HSE06 hybrid DFT run on 3R-CuInO2(11-20), thickness t = 6.7 Å finished: computed band gap = 1.44 eV
DFT-LDA run on Bi3SbSeTe5 (space group Cm, No. 8) (remark: doubtful: the gap is so narrow that the bands may be crossed or inverted) finished: computed band gap = 0.09 eV
DFT (PBE) run on V(110) (space group Im-3m, No. 229), thickness t = 4.2 Å finished: computed band gap = 0.00 eV [experimental value: bulk V (Im-3m): band gap 0 eV (a metal, no gap)]
HSE03 run on NiBr2 (space group R-3m, No. 166), free-standing 2D crystal, 3L finished: computed band gap = 2.97 eV [experimental value: NiBr2 (R-3m): band gap 3.4 eV (film, 1 layer, 6 K, constant-current STS)]
DFT (PBEsol) run on BaNb3O6 (space group R3m) finished: computed band gap = 0.00 eV
DFT-LDA run on GeSnSi2O8 (space group Pmmm, No. 47) finished: computed band gap = 2.51 eV
HSE03 run on In2GaAl3P6 (space group P31m, No. 157) finished: computed band gap = 2.09 eV
DFT (PBE) run on PtCo2Si6 (space group Immm, No. 71) finished: computed band gap = 0.00 eV
DFT (PBE) run on Zr2O2STe(100) (space group P21, No. 4), thickness t = 11.6 Å finished: computed band gap = 1.04 eV
DFT (PBE) run on PTaC2(11-20) (space group R3m, No. 160), thickness t = 6.1 Å finished: computed band gap = 0.15 eV
r2SCAN+D3(BJ) run on BiSb3SeTe5(010) (space group Cm, No. 8), thickness t = 4.3 Å finished: computed band gap = 1.73 eV
GW (G₀W₀@PBEsol) run on rock-salt PbTe finished: computed band gap = 1.09 eV [experimental value: band gap 0.32 eV (298 K)]
DFT (PBE) run on BaSrNF(11-20) (space group R3m, No. 160), thickness t = 5.8 Å finished: computed band gap = 0.21 eV
r2SCAN0 run on CaCN2 (space group C2/m, No. 12) finished: computed band gap = 5.76 eV
DFT (PBEsol) run on Na4SnS4(001) (space group P-421c, No. 114), thickness t = 13.9 Å finished: computed band gap = 2.06 eV [experimental value: bulk Na4SnS4 (tetragonal, second modification): band gap 3.25 eV]
DFT (PBEsol) run on WSnSi2O8 (space group I-4m2) finished: computed band gap = 0.00 eV
PBE0@PBE run on Si2AsP, free-standing 2D crystal finished: computed band gap = 3.10 eV
DFT (PBEsol) run on 3R-MoS2 (space group R3m, No. 160) finished: computed band gap = 0.71 eV
DFT (PBEsol) run on In5GaN6 (space group P-4m2, No. 115) finished: computed band gap = 0.00 eV
PW91 run on Cd6SeS2Te3 (space group P31m, No. 157) (remark: doubtful: the gap is so narrow that the bands may be crossed or inverted) finished: computed band gap = 0.13 eV
LDA (VWN) run on CdI2-type MgBr2 (space group P-3m1, No. 164), free-standing 2D crystal, layer number N = 1 finished: computed band gap = 4.61 eV [experimental value: bulk MgBr2 (P-3m1): band gap 8.2 eV]
r2SCAN+D3(BJ) run on WMoSe4 (space group Pmma, No. 51) finished: computed band gap = 0.99 eV [experimental value: Mo0.5W0.5Se2 (monolayer, P63/mmc): optical gap 1.65 eV (monolayer, 12 K, photoluminescence)]
HSE06@PBE run on CsTlClI(110) (space group P4mm, No. 99), thickness t = 7.0 Å finished: computed band gap = 4.03 eV
HSE06 hybrid DFT run on YIn2AlN4 (space group Pmm2, No. 25) finished: computed band gap = 1.14 eV